r²SCAN predicts that tetragonal Cu2CdGeTe4 in I-42m, no. 121 (under 2 GPa) has a lowest optical phonon at the zone centre (negative if imaginary) of 40.14 cm⁻¹.

HSE gives rhombohedral Hf2Ta3Rh in R-3m, no. 166 a theoretical band gap of 0.0 eV.

PBEsol+SOC gives orthorhombic BaMn2PbGe in Cmcm, no. 63 (remark: not the ground state) a density of states within about 0.4 eV of the Fermi level of 0.809 states/eV per atom, a largest spin moment on one atom of 3.317 μB and a largest orbital moment on one atom, in size of 0.046 μB.

r²SCAN predicts that LiGaTe2 in P-4m2 has a volume of 30 Å³ per atom.

HSE gives tetragonal Cs3AuCl2 in I4/mmm, no. 139 a formation energy of -1.5 eV per atom.

HSE06+D3(BJ) gives orthorhombic ordered Zr1.5Ti1.5Te2 in Amm2, no. 38 a formation energy of -0.7 eV per atom.

r2SCAN+rVV10 predicts that monoclinic ordered ZnTe0.25S0.75 in Pm, no. 6 has an electron effective mass of 0.20 electron masses.

HSE06+D3 predicts that CuC4N3 in Ima2 has a volume of 15 Å³ per atom.

RPA@r2SCAN predicts that cubic NaLi2P in Fm-3m, no. 225 has a formation energy of -0.7 eV per atom.

PET-OMat-S (machine-learned potential) predicts that orthorhombic Rb2Au2HfS4 in C222, no. 21 (lattice parameters set to Rb2Ag2HfS4 values) (remark: without LO-TO splitting) has a highest zone-center phonon of 353 cm⁻¹.

HSE06+D3 predicts that rhombohedral Al4Te2SeS in R3m, no. 160 has a volume of 27 Å³ per atom.

BEEF-vdW predicts that 2H-tungsten ditelluride in P6_3/mmc, no. 194 has a theoretical band gap of 0.9 eV. Experimentally, WTe2 (1T' monolayer, Pmn21) has a band gap of 0.06 eV (monolayer, film, doped, ARPES).

GGA-PBEsol predicts that triclinic ZnHgIn2F10 in P-1, no. 2 has a lattice constant a of 5.192 Å, a lattice constant b of 5.802 Å, a lattice constant c of 7.746 Å, a density of 5.507 g/cm³ and a mean distance to the nearest neighbour of 2.043 Å.

MACE-MPA-0 (machine-learned potential) gives orthorhombic RbCu2VS4 in Ama2, no. 40 a lowest optical phonon at the zone centre (negative if imaginary) of 38.76 cm⁻¹.

r²SCAN predicts that trigonal CaAg2Se2 in P-3m1, no. 164 has an elastic constant C13 of 39.67 GPa, an elastic constant C33 of 88.21 GPa, an elastic constant C44 of 26.18 GPa, a Poisson's ratio (Hill average) of 0.314, a longitudinal speed of sound in a polycrystal of 3.890 km/s and a transverse speed of sound in a polycrystal of 2.026 km/s.

LDA (VWN) gives tetragonal TiCo2Pt in P4/mmm, no. 123 (-0.75% isotropic strain within the (001) plane) a density of states within about 0.2 eV of the Fermi level of 0.994 states/eV per atom, a mean Fermi velocity of 2.333 10⁵ m/s, a spin polarisation near the Fermi level of -53.74 % and a largest spin moment on one atom of 1.023 μB.

MS0 predicts that monoclinic Fr2CsI3Cl6 in C2/m, no. 12 (remark: doubtful) has a hole mass (harmonic mean over directions) of 1.725 m_e.

HSE gives hexagonal LaCu in P6_3/mmc, no. 194 a theoretical band gap of 0.0 eV.

HSEsol predicts that monoclinic PbCd2SeTe2 in Cm, no. 8 (uniaxially strained by +1.5% along [010]) has a theoretical band gap of 1.8 eV.

LDA gives orthorhombic VWRhNi in Pmmm, no. 47 (lattice parameters set to VWRhPt values) a density of states within about 0.2 eV of the Fermi level of 0.756 states/eV per atom, a mean Fermi velocity of 4.127 10⁵ m/s and a largest spin moment on one atom of 0.000 μB.

PBEsol on HSE06 bands + spin-orbit coupling gives tetragonal Li2AgAsS4 in I-42m, no. 121 an electron mobility at 300 K (mean over directions) of 36.56 cm²/(V s), an electron mobility at 300 K (in the basal plane) of 41.51 cm²/(V s) and an electron mobility at 300 K (along c) of 26.68 cm²/(V s).

r²SCAN predicts that trigonal Ga2AlAs3 in P3m1, no. 156 has a lowest optical phonon at the zone centre (negative if imaginary) of 40.61 cm⁻¹.

r2SCAN+D3(BJ) predicts that MgPbF6 in R-3 (remark: doubtful: it includes the strain energy of another functional's geometry) has a formation energy of -2.8 eV per atom.

SevenNet-l3i5 (machine-learned potential) predicts that monoclinic SnZnSeTe in Pm, no. 6 has a bulk modulus of 11 GPa.